Simulation summary

1. TaWMo2Se8 [Imm2, no. 44], scandium dopant on a molybdenum site, site fraction 1/4: rVV10 N(E) within ~0.4 eV of EF 0.596 states/eV per atom
2. Ba2CaBiO6(11-20) surface [R-3, no. 148], slab thickness = 9.2 Å: hybrid DFT (HSE06) (remark: doubtful: it includes the strain energy of another functional's geometry) E_surf 0.77 J/m^2
3. Ag6ZnSn2(110) surface [Immm, no. 71], slab thickness = 11.4 Å: hybrid DFT (HSE06) theoretical bandgap energy 0.00 eV
4. RbMn5S8 [C2/m]: SevenNet-l3i5 (machine-learned potential) compression modulus 10 GPa
5. Ag2CuInSe4 [I-42m]: PET-OMAD-S (machine-learned potential) C44 9.73 GPa, Poisson's ratio (Hill) 0.376
6. chalcopyrite copper gallium diselenide: hybrid DFT (HSE06) theoretical widest DOS gap near the Fermi level EF 1.358 eV, theoretical energy gap between occupied and unoccupied states 1.358 eV; vs measured: band gap 1.7 eV (experimental value quoted from Samanta)
7. YB6 (yttrium hexaboride) [Pm-3m, no. 221], barium dopant on an yttrium site, site fraction 1/4: DFT (PBEsol) N(E) within ~0.4 eV of EF 0.114 states/eV per atom
8. Ga8Te3Se5 [Pm], neutral Te interstitial, 32-atom cell: HSE06+D3(BJ) theoretical widest DOS gap near the Fermi level EF 1.179 eV, theoretical energy gap between occupied and unoccupied states 1.179 eV
9. SiGe3N4O2 [P1], neutral N vacancy (site 4 of 4), 30-atom cell: DFT-LDA total magnetization of the cell 0.999 Bohr magnetons, highest spin magnetic moment among all atomic sites 0.147 Bohr magnetons
10. Sc3Pt2Sn3 [P-62m], (10-10) surface, 12.8 Å film: SOGGA electron work function 3.84 eV
11. Ta3Ni2 [I4/mmm, no. 139], neutral tantalum vacancy (14-fold site), 25-atom simulation cell: r2SCAN+SOC N(E) within ~0.4 eV of EF 0.765 states/eV per atom
12. PbB2Se4 [I422], (100) surface, 14.8 Å film: hybrid DFT (HSE06) valence band maximum below the vacuum level 6.05 eV
13. CeRuSn [C2/m, no. 12]: DFT-LDA (remark: doubtful: it includes the strain energy of another functional's geometry) formation energy per atom -0.55 eV atom⁻¹
14. InAl3AsSb3(010) surface [Cm, no. 8], slab thickness = 6.5 Å: DFT (PBEsol) (remark: doubtful: the gap is so narrow that the bands may be crossed or inverted) theoretical bandgap energy 0.06 eV
15. Y8Si3PTe4 [R-3m], neutral Te-on-Si antisite, 32-atom cell, from the pure elements: DFT (PBEsol) E_form -1.33 eV
16. Hf3Mn2Ir [P4/mmm]: vdW-DF-cx (remark: doubtful: it includes the strain energy of another functional's geometry) formation energy per atom -0.49 eV atom⁻¹